compound, space group, case, expt., functional, remark, result
Zn2TeSe, P-4m2, -, -, HSE06 hybrid DFT, -, formation energy -0.72 eV/atom
La2MnCo3As4, P-4m2, -, -, r2SCAN meta-GGA, -, spin polarisation in the vicinity of the Fermi level -29.40 %; largest local magnetic moment (spin contribution) 3.827 Bohr magnetons
HfZr2TiN2, "Pm, No. 6", -, -, WC, doubtful: it includes the strain energy of another functional's geometry, formation energy -1.36 eV/atom
In3GaP3As, Cm, on the lattice of In3GaP3Sb, -, HSE06 hybrid DFT, -, theoretical E_g 0.79 eV
Ti2Pt2InSb, "I-42d, No. 122", ε_biax = +2.4% in the (001) plane, -, DFT (PBEsol), -, hole effective mass (harmonic mean over directions) 0.763 m_0; strain energy 13.12 meV per atom; direction-averaged in-plane stress σ_ip (positive for tension) 4.549 GPa
carbon dioxide, "P42/mnm, No. 136", at 0.5 GPa, -, GLLB-SC, -, average electron effective mass 0.78 m_0
FeZn6Ga6, "C2/m, No. 12", -, -, MACE-MPA-0 (machine-learned potential), doubtful: it relaxed to a cell whose proportions differ from the given one's by over 8%; without LO-TO splitting, top zone-centre optical mode 203 cm^-1
CdRhF6, "R-3, No. 148", -, -, r2SCAN meta-GGA, -, mean atomic volume 13.6 Å³ per atom
Cs2RbVOF5, "I4mm, No. 107", -, -, PET-OMat-S (machine-learned potential), without LO-TO splitting, top zone-centre optical mode 864 cm^-1
ScAuTe2, R-3m, -, -, MACE-MPA-0 (machine-learned potential), -, formation energy -0.59 eV/atom
Sc4Pt2PdNi, "R-3m, No. 166", -, -, DFT (PBEsol), -, "near-Fermi-level density of states (DOS, window half-width ≈ 0.2 eV) 0.667 states/eV per atom"
dinickel boride, "I4/mcm, No. 140", -, "formation enthalpy -63.8 kJ/mol (tetragonal, 298 K)", DFT (PBEsol), -, formation energy -0.35 eV/atom
GdNiMg4Ge2, "R-3m, No. 166", -, -, DFT (PBEsol), -, theoretical E_g 0.00 eV
MgZn6Te7, "R3m, No. 160", ε_biax = +2.25% in the (11-20) plane, -, HSE06 hybrid DFT, -, theoretical E_g 1.99 eV
magnesium cyanamide, "R-3m, No. 166", "-3% strain along [0001], no Poisson relaxation", -, vdW-DF-cx, -, average electron effective mass 0.96 m_0
Ni3Sn-type Ni3In, -, "-2.4% strain along [0001], no Poisson relaxation", "unstrained Ni3In (P63/mmc): band gap 0 eV (a metal, no gap)", HSE06 hybrid DFT, doubtful: the cell isn't fully relaxed, theoretical E_g 0.00 eV
LiCdBr3, C2/m, -, -, r²SCAN+rVV10, -, average electron effective mass 0.38 m_0
PbHgTe2, "Amm2, No. 38", at 4 GPa, -, rMS-RPBEl, -, "near-Fermi-level density of states (DOS, window half-width ≈ 0.2 eV) 0.437 states/eV per atom; ⟨v_F⟩ 5.016 10⁵ m/s"
C4Cl6Ge2O4Ru, "P21/c, No. 14", at 4 GPa, -, HSE06+D3, -, maximum first-shell O–neighbour separation r_max 1.131 Å; change in cell volume -20.49 %
InSiS3, "P-31m, No. 162", uniaxially strained by +3% along [1-100], -, HSE06+D3, -, theoretical minimum direct band gap 2.882 eV; strain energy 6.251 meV per atom; uniaxial normal stress (compression negative) 2.951 GPa
Sr2Mn4Si3Ge, Amm2, at 8 GPa, -, optB86b-vdW, -, "near-Fermi-level density of states (DOS, window half-width ≈ 0.2 eV) 0.639 states/eV per atom; spin polarisation in the vicinity of the Fermi level -27.37 %; largest local magnetic moment (spin contribution) 1.863 Bohr magnetons"
Ag3NbS3Se, "R3m, No. 160", -, -, PET-OMat-S (machine-learned potential), -, arithmetic mean of the Voigt and Reuss shear moduli 11.98 GPa; polycrystalline Young's modulus (Hill) 30.78 GPa; C11 39.09 GPa; C12 14.54 GPa; C13 18.24 GPa; C33 33.59 GPa
Tl2PbSe3, P-1, on the lattice of Tl2GeSe3, -, optB88-vdW, -, "near-Fermi-level density of states (DOS, window half-width ≈ 0.4 eV) 0.280 states/eV per atom"
TiAl2, "I41/amd, No. 141", -, TiAl2 (Cmmm): volume 16.09 Å³/atom (diffraction), r2SCAN meta-GGA, -, mean atomic volume 15.7 Å³ per atom